DFT results

Calculations on tetragonal ordered Sc₀.₅Al₀.₅N in I4₁/amd, #141 with PBEsol yield an a-axis lattice constant of 4.355 Å, a c lattice constant of 8.352 Å, a mass density of 4.191 g/cc, a mean nearest-neighbour distance of 2.037 Å, a shortest Al nearest-neighbour distance of 1.990 Å and a maximum distance from Al to its first-shell neighbors of 2.180 Å. Calculations on tetragonal Al₃W₂V in P4/mmm, #123 with PBEsol yield a mean atomic volume of 14.7 A^3/atom. Calculations on triclinic Au₂In₅Sn₃ in P1, #1 with PET-OMat-S (machine-learned potential) yield a Hill shear modulus of 10.00 GPa, a Hill-averaged Young's modulus of 27.95 GPa, a highest phonon frequency at q = 0 for the cell used in the calculation of 131.1 cm-1, an AuSn₄–AuIn₄ mixing energy (Ccce endmembers as reference) of -4.851 meV atom⁻¹, a ν_H of 0.398 and a v_L (polycrystal) of 2.635 km s⁻¹. With N12-SX, we obtain for tetragonal ordered Mg₀.₂₅Hg₀.₇₅Te in P4̄m2, #115 a computed bandgap of 0.56 eV. Calculations on BaIn2Ga2 in I4/mmm (+3.6% biaxial strain in the (110) plane) with HSE06 yield a mean atomic volume of 27.5 A^3/atom. Calculations on Ba3Sc2Cu2O5S2 in I4/mmm (-2.25% uniaxial strain along [001], other dimensions held) with r2SCAN50 yield a computed smallest direct gap of 5.886 eV. When unstrained Ba3Sc2Cu2O5S2 (I4/mmm) is measured, the band gap is 3.27 eV (powder, diffuse reflectance). With HSE06, we obtain for tetragonal CaRu₂Sb₂ in I4/mmm, #139 a lowest Γ-point phonon frequency excluding acoustic modes (imaginary reported as negative) of 112.6 cm-1. With HISS, we obtain for rhombohedral AuSbF₆ in R3̄, #148 (remark: without LO-TO splitting) a highest phonon wavenumber at q = 0 (without LO–TO splitting) of 663 cm-1. With r2SCAN, we obtain for monoclinic HfO₂ (P = 6 GPa) (remark: without LO-TO splitting) a highest phonon wavenumber at q = 0 (without LO–TO splitting) of 782 cm-1. In the lab, HfO2 (P21/c) at ambient pressure shows a highest zone-centre phonon of 773 cm⁻¹ (Raman scattering). Calculations on orthorhombic RaMg₂TeS₂ in Immm, #71 (lattice fixed to that of RaMg₂SeS₂) with PBEsol (remark: doubtful) yield a low-frequency dielectric constant of 14.8. With HSE06, we obtain for monoclinic Fr₂K₃Cl₅ in C2/m, #12 a lowest Γ-point phonon frequency excluding acoustic modes (imaginary reported as negative) of 28.92 cm-1. With AM05, we obtain for monoclinic BaSrBi₂O₂Se₃ in Cm, #8 a computed bandgap of 1.32 eV. With r2SCAN+SOC, we obtain for hexagonal LaInO₃ in P6₃/mmc, #194 (-2% strain applied along the [112̄0] axis) a computed smallest direct gap of 2.957 eV. Calculations on cubic Co₂FeAl in Fm3̄m, #225 with EAM (force field) (remark: without LO-TO splitting) yield a highest phonon wavenumber at q = 0 (without LO–TO splitting) of 340 cm-1. With r2SCAN-L, we obtain for cotunnite-type PbBr2 in Pnma (at 6 GPa) a computed bandgap of 3.33 eV. As measured, PbBr2 (Pnma) at ambient pressure has a band gap of 4.23 eV (from exciton spectrum). Calculations on 1T-VSe₂ in P3̄m1, #164 ((0001) biaxial strain, ε = +0.8%) with HSE06+D3(BJ) yield a density of states within about 0.2 eV of the Fermi energy of 0.192 states/eV per atom, a spin polarisation of the electronic states near the Fermi level of 82.33 %, a largest local spin magnetic moment μ_spin of 1.292 Bohr magnetons, a strain-induced change in total energy of 1.111 meV atom⁻¹ and an average in-plane stress (σ_xx + σ_yy)/2 (tensile > 0) of 1.137 GPa. Calculations on TaPtAl2 in Cmmm with r2SCAN yield a density of states within about 0.4 eV of the Fermi energy of 0.426 states/eV per atom and a highest phonon frequency at q = 0 for the cell used in the calculation of 347.9 cm-1. With PBEsol, we obtain for rhombohedral AlB₆N₄P₃ in R3m, #160 a C33 of 552.8 GPa, a C44 of 100.1 GPa, a ν_H of 0.257, a v_L (polycrystal) of 10.80 km s⁻¹, a polycrystalline transverse sound velocity of 6.179 km s⁻¹ and an elastic-constant Debye temperature T_D of 982.4 K. With HSE06, we obtain for tetragonal Ga₂SbSe in P4/mmm, #123 a lowest Γ-point phonon frequency excluding acoustic modes (imaginary reported as negative) of -93.24 cm-1. Calculations on trigonal TaWV₂S₈ in P3m1, #156 with rVV10 yield a bulk modulus of 54 GPa. Calculations on cubic ordered Zr₀.₅Hf₀.₅Ru in Fm3̄m, #225 (lattice fixed to that of ZrNbRu₂) with HISS yield a computed bandgap of 0.00 eV. Calculations on rhombohedral La₄Mg₃Ga in R3̄m, #166 (+3% strain applied along the [11̄00] axis) with MACE-MPA-0 (machine-learned potential) yield a strain-induced change in total energy of 4.035 meV atom⁻¹ and a uniaxial tensile stress (negative in compression) of 1.397 GPa. Calculations on PtAuIn2 in P-3m1 with HSE06 yield a formation energy of -0.47 eV atom⁻¹. With LDA, we obtain for tetragonal Ba₃Sc₂O₇ in I4/mmm, #139 a formation energy of -3.38 eV atom⁻¹.